- BaMg(CO3)2 (space group R-3c), no spin: DFT (r2SCAN) density 3.83 g/cc, atomization energy per atom 5.93 eV per atom [lab value: BaMg(CO3)2 (norsethite, R32): density 3.74 g/cm³ (single crystal, natural)]
- Cd4CrTe5 (space group I-4): DFT (PBE) heat of formation -0.3 eV per atom
- NbTcO4 (space group I41md, tetragonal): DFT (r2SCAN) heat of formation -2.3 eV per atom
- RbBaAlF6 (space group F-43m, cubic): hybrid DFT (HSE06) calculated energy gap 9.7 eV
- Ge2SeS (space group R3m, rhombohedral): DD-RSH-CAM with spin-orbit coupling calculated energy gap 0.5 eV [lab value: Ge2SeS (alloy, Pnma): band gap 1.28 eV (optical absorption)]
- Sr4CaMg2Pt (space group Fmmm, orthorhombic), spin-unpolarized: DFT (r2SCAN) heat of formation -0.3 eV per atom
- Mg2B2O5 (space group P-1, triclinic): PBE0 net spin moment 0.0 μB per atom
- CaYON (space group P21/c): DFT (PBE) heat of formation -2.2 eV per atom
- TiFeCoGe (space group P4/nmm): DFT (r2SCAN) G 105 GPa, Young's modulus (Y) 262 GPa
- SrCuN (space group Cmcm, orthorhombic): DFT (r2SCAN) incompressibility 63 GPa
- KFe3O6 (space group C2/m): DFT (r2SCAN) magnetization μ_0M (r2SCAN) 0.00 T
- CrCl2 (space group Pnnm, orthorhombic): DFT (r2SCAN) net spin moment 0.0 μB per atom
- half-Heusler MnIrSb: DFT (r2SCAN) cell volume per atom 19 Å³ per atom
- CsAcSnO4 (space group I4mm, tetragonal): r2SCANh cell volume per atom 17 Å³ per atom
- Cd3MnTe4 (space group Pmn21, orthorhombic): r2SCAN+rVV10 density 5.55 g/cc, signed distance to the hull of all other phases (positive above) 9 meV atom⁻¹, atomization energy per atom 2.70 eV per atom
- Li3CuInSn2 (space group R3m): DFT (r2SCAN) density 5.24 g/cc, signed distance to the hull of all other phases (positive above) 100 meV atom⁻¹, atomization energy per atom 2.74 eV per atom, density of states at the Fermi energy 0.18 per eV per atom
- Mo4B2C3 (space group P63/mmc): DFT (r2SCAN) G 251.2 GPa, Young's modulus (Y) 605 GPa
- AgInSnSe4 (space group Imma, orthorhombic): hybrid DFT (HSE06) calculated energy gap 0.6 eV [lab value: AgInSnSe4 (tetragonal): band gap 0.94 eV]
- Na4HgO3 (space group C2/m, monoclinic): DFT (r2SCAN) net spin moment 0.0 μB per atom
- Sc3CdN (space group Pm-3m): DFT (PBE) density 4.85 g/cc, atomization energy per atom 4.66 eV per atom, density of states at the Fermi energy 0.35 per eV per atom
- InAl3Te6 (space group Cm, monoclinic): DFT (r2SCAN) calculated minimum direct band gap 1.06 eV
- TlOF (space group Pbcm, orthorhombic): DFT (r2SCAN) calculated energy gap 0.0 eV
- FeRhIr (space group Cmcm, orthorhombic): DFT (r2SCAN) cell volume per atom 14 Å³ per atom
- K2InBi (space group P41): DFT (r2SCAN) cell volume per atom 41 Å³ per atom
- Lu2Hf2O7 (space group P1): hybrid DFT (HSE06) calculated minimum direct band gap 5.54 eV, calculated band gap in the presence of spin-orbit coupling 5.53 eV, density 9.92 g/cc, signed distance to the hull of all other phases (positive above) 34 meV atom⁻¹ [lab value: Lu2Hf2O7 (defect-fluorite, Fm-3m): density 9.95 g/cm³]
- Ti7Fe9Al2 (space group P-31m, trigonal): DFT (r2SCAN) density 6.66 g/cc, signed distance to the hull of all other phases (positive above) 34 meV atom⁻¹, atomization energy per atom 4.80 eV per atom, density of states at the Fermi energy 0.49 per eV per atom
- RbNaMgO2 (space group C2/c, monoclinic): hybrid DFT (HSE06) calculated energy gap 4.3 eV
- HgSeS2 (space group P-421m, tetragonal): r2SCAN+rVV10 net spin moment 0.0 μB per atom
- LiCaYF6 (space group I41/a, tetragonal): DFT (r2SCAN) heat of formation -4.1 eV per atom
- TiCr2 (space group I4/mmm, tetragonal): DFT (r2SCAN) calculated energy gap 0.0 eV
- Ti3P (space group Pm-3n, cubic): DFT (r2SCAN) incompressibility 142 GPa
- Tl2CdGeSe4 (space group I-42m, tetragonal): hybrid DFT (HSE06) calculated energy gap 1.1 eV [lab value: band gap 1.71 eV (tetragonal)]